InGaO3 [R32], neutral In vacancy, 40-atom cell
functional: DFT-PBE
average displacement of first-nearest-neighbor atoms away from the defect site: 0.164 Å
maximum host-atom displacement Δr_max: 0.415 Å

CdAl7 [P2/m]
functional: MACE-MPA-0 (machine-learned potential)
Hill shear modulus: 19.95 GPa
VRH-averaged elastic modulus E: 55.02 GPa

CaSb2Zn2 [No. 164], neutral zinc vacancy defect, 30 atoms per supercell
functional: DFT-PBEsol
D(E) averaged from about 0.4 eV below to about 0.4 eV above E_F: 0.200 states/eV per atom

Al2GaInSb4 [No. 1], tin replacing aluminum (site 2 of 2), 1 out of 8
functional: DFT-PBE
a-axis lattice constant: 4.495 Å
unit-cell parameter b: 7.823 Å
lattice constant c: 7.800 Å
mean distance between the dopant and its 4 nearest neighbours: 2.892 Å
change in cell volume per atom: 2.462 %

zircon-type ZrSiO4 (110) surface, 9.4 Å thin film
functional: DFT-PBE
mean distance to the closest neighbouring atom: 1.730 Å
height difference between the highest and lowest nuclei in the film: 8.963 Å
closest atom–atom distance: 1.632 Å

In3GaSe3S, sheet
functional: DFT (r2SCAN)
a-axis lattice constant: 3.912 Å
unit-cell parameter b: 6.807 Å
thickness excluding van der Waals radii: 5.348 Å

zinc-blende GaN [F-43m]
functional: SevenNet-l3i5+D3(BJ) (machine-learned potential)
polycrystalline P-wave velocity: 7.016 km s⁻¹
isotropic aggregate V_S: 3.836 km s⁻¹
Debye temperature from elastic constants: 563.8 K
expt.: GaN (P63mc): longitudinal speed of sound = 7.8 km/s (from the single-crystal elastic constants), transverse speed of sound = 4.44 km/s (from the single-crystal elastic constants), Debye temperature = 653 K (single crystal, from elastic constants, average of measured single-crystal elastic constants)

ilmenite-type NaNbO3 [R-3], (10-11) surface, 8.9 Å film
functional: DFT (r2SCAN)
E_vac − E_CBM: 2.5 eV

Sn3SSe5, sheet
functional: DFT (r2SCAN)
remark: doubtful
E_vac − E_CBM: 5.3 eV

monoclinic cobalt diantimonide (001) surface [No. 14], 5.8 Å thin film
functional: DFT (LDA)
D(E) averaged from about 0.2 eV below to about 0.2 eV above E_F: 0.693 states/eV per atom

PbSSnTe (11-20) surface [No. 160], 6.6 Å thin film
functional: DFT-PBE
ionization potential (IP): 4.4 eV

B27 titanium monosilicide (100) surface, 6.5 Å thin film
functional: vdW-DF-cx
remark: doubtful
vacuum work function: 2.8 eV

BiSb3Se4Te2, neutral antimony vacancy defect (site 1 of 3) in a sheet, 20-site supercell, all Δμ = 0 relative to the elemental phases
functional: DFT (r2SCAN)
E_form: 2.2 eV

Ga2GeLi2Si [No. 115]
functional: DFT-PBEsol
remark: doubtful
average volume per atom: 17 Å³ per atom

Au4Br3Cl [No. 44]
functional: DFT-PBE
formation energy: -0.2 eV per atom

CoNi2Si6 (11-20) surface [No. 164], 3.8 Å thin film
functional: DFT-PBE
remark: doubtful: it includes the strain energy of another functional's geometry
surface formation energy: 1.4 J m⁻²

AlAs3GaIn (11-20) surface [No. 156], 6.2 Å thin film
functional: PBEsol+D3
remark: doubtful: it includes the strain energy of another functional's geometry
surface formation energy: 0.8 J m⁻²

HfS4Zr [No. 74]
functional: DFT-PBE
formation energy: -1.6 eV per atom

Si7Sn [No. 121], cobalt replacing silicon (site 1 of 3), 1 out of 28
functional: DFT-PBEsol
remark: doubtful: the moment doesn't fit the electron count, so bands are partly filled on this k-mesh
cell spin magnetic moment: 0.776 μ_B
largest on-site spin moment: 0.415 μ_B

calcium dicarbide-II
functional: DFT (r2SCAN)
a-axis lattice constant: 6.606 Å
unit-cell parameter b: 4.173 Å
lattice constant c: 7.341 Å
β (conventional cell): 106.7 °
expt.: a = 6.6, b = 4.19, c = 7.31 Å (83 K, on the paper's own axes)

zinc-blende SiSn, arsenic replacing tin, 1 out of 16
functional: PET-MAD-S 1.6 (machine-learned potential)
ΔE_sub: 0.2 eV

As2B3Ga3N4 [No. 8]
functional: DFT-PBEsol
average nearest-neighbor distance for nitrogen atoms: 1.597 Å
average nearest-neighbor distance for arsenic atoms: 2.108 Å

WMoSe2Te2 [Pm], sheet, 1 layer
functional: PBE+D3(BJ)
theoretical band gap: 1.3 eV

thallium bismuth ditelluride (10-10) surface [No. 166], 5.3 Å thin film
functional: HSE03
E_vac − E_CBM: 4.6 eV

AgAlLi2N2 (100) surface [No. 31], 6.4 Å thin film
functional: DFT-PBE
remark: doubtful: the cells may differ in a second way, such as a distortion that only some of them made, so their differences needn't come from the stated change
theoretical band gap: 1.2 eV

cubic strontium difluoride (110) surface, 8.2 Å thin film
functional: DFT-PBE
surface formation energy: 0.7 J m⁻²
expt.: SrF2 (fluorite, Fm-3m): surface energy = 0.356 J/m² (controlled cleavage)

Bi3SbTe6, sheet
functional: PBE0@PBE
E_vac − E_CBM: 3.8 eV

In2AlAs2Sb [Imm2], (100) surface, 4.4 Å film
functional: DFT (r2SCAN)
ionization potential (IP): 5.3 eV

BaO6SnSrZr [No. 47]
functional: MACE-MPA-0 (machine-learned potential)
remark: doubtful: the cell and its end members may not have kept one structure
ΔE_mix vs. P4/mmm Ba2ZrSnO6 and P4/mmm Sr2ZrSnO6: 1.953 meV atom⁻¹

CdZnS2 [P-4m2], Ag substituting for Cd, 1 in 8
functional: DFT (r2SCAN)
a-axis lattice constant: 3.931 Å
lattice constant c: 5.737 Å
mean distance between the dopant and its 4 nearest neighbours: 2.499 Å
change in cell volume per atom: -0.784 %

AlNTi2 [No. 194]
functional: DFT-PBEsol
a-axis lattice constant: 2.964 Å
lattice constant c: 13.54 Å
expt.: a = 2.99, c = 13.61 Å

Br2CsK2N2O16Rb [No. 21]
functional: MACE-MPA-0 (machine-learned potential)
average volume per atom: 19 Å³ per atom